Simulation summary

Crystal & Space group & Case & Method & Remark & Result & measured \\
\hline
SrNi₂As₂ & I4/mmm & +1.5% (100) biaxial strain & optB88-vdW & - & volume 18.9 Å³ per atom & - \\
AuS₂I & C222₁ & - & r2SCAN+D4 & without LO-TO splitting & top zone-centre optical mode 623 cm-1 & - \\
Mg₂AlBiO₆ & R3 & - & PBEsol & doubtful & reciprocal of the direction-averaged inverse hole effective mass 2.193 mₑ & - \\
AlN & Fm-3m & - & r2SCAN & - & volume 8.2 Å³ per atom & AlN (P63mc): volume = 10.43 Å³/atom (diffraction) \\
WTiSiN & Pmm2 & - & LDA & - & density of states N(E) averaged over approximately EF ± 0.2 eV 0.361 states/eV per atom; average band velocity magnitude at EF 4.095 10⁵ m/s & - \\
Ni₄N & Pm3̄m & -0.8% (001) biaxial strain & PBEsol & without LO-TO splitting & top zone-centre optical mode 593 cm-1 & - \\
Mg₂CdZnSe₄ & P4̄m2 & - & PBEsol & - & incompressibility 52 GPa & - \\
Cs4TlF5 & I4 & - & r2SCAN+D4 & - & computed bandgap 5.15 eV & - \\
IrNiSn₄ & R3̄m & - & HSE12s & - & computed bandgap 0.00 eV & - \\
Hf₃ZrN₄ & Cmmm & - & HSE06 & - & computed bandgap 0.00 eV & - \\
PbCd₃Se₃Te & Pmm2 & -3% (010) biaxial strain & B3LYP & - & computed bandgap 2.38 eV & - \\
Zr2Ru3GeSi3 & Amm2 & - & MACE-MPA-0 (machine-learned potential) & - & volume 15.7 Å³ per atom & - \\
NbRhNi & I4mm & - & OFR2 & - & computed bandgap 0.00 eV & - \\
Ir₂Hg₅ & C2/m & - & r2SCAN+SOC & - & computed bandgap 0.00 eV & - \\
Co2FeSi & Fm-3m & - & WC & - & density of states N(E) averaged over approximately EF ± 0.2 eV 1.208 states/eV per atom; average band velocity magnitude at EF 2.091 10⁵ m/s; spin polarization near EF -68.74 %; max. atomic spin moment ms 2.720 Bohr magnetons & ordered moment = 2.6 μB (L2_1 full Heusler, for Fe, 300 K, XMCD at L2) \\
KTlLi₄Nb₂S₈ & Pm & - & PBEsol & - & average nearest-neighbor distance at the 4-coordinate Li site 2.455 Å & - \\
Zr5NbAu2 & P-4m2 & - & r2SCAN & - & density of states N(E) averaged over approximately EF ± 0.2 eV 0.807 states/eV per atom & - \\
Mg₆Se₅S & P6̄2m & - & HLE16 & - & orientationally averaged electronic relative permittivity εr,∞ 5.268; n∞ (orientational average) 2.295; optical anisotropy Δn (ne − no) -0.022 & - \\
BaTiNb2O8 & P-3m1 & - & PBEsol & doubtful & reciprocal of the direction-averaged inverse hole effective mass 3.632 mₑ & - \\
Ba₄PdP & P2/m & - & HSE06 & doubtful: the cell may not be fully relaxed & max. Γ phonon freq. (computed cell) 207.2 cm-1 & - \\
Ca2ZnO3 & Immm & - & rigid-ion Morse (force field) & - & Hill-averaged shear modulus GH 65.41 GPa; Young's modulus (Voigt–Reuss–Hill average) 167.7 GPa; Poisson's ratio (Hill) 0.282; longitudinal sound speed in the polycrystalline material 7.000 km/s; shear sound speed (polycrystalline) 3.857 km/s; Debye temperature (elastic) 556.2 K & - \\
GaAl3As3Sb & Cm & -1.5% biaxial strain in the (100) plane & r2SCAN & - & E_strained − E_unstrained 5.601 meV atom⁻¹; half-trace of the in-plane stress tensor (compression negative) -2.515 GPa & - \\
CuCd₂GaTe₄ & I4̄2m & - & TASK & - & computed minimum direct energy gap 1.208 eV & - \\
ZnIn₃AsS₄ & P1 & - & r2SCAN+D4 & - & reciprocal of the direction-averaged inverse hole effective mass 0.441 mₑ & - \\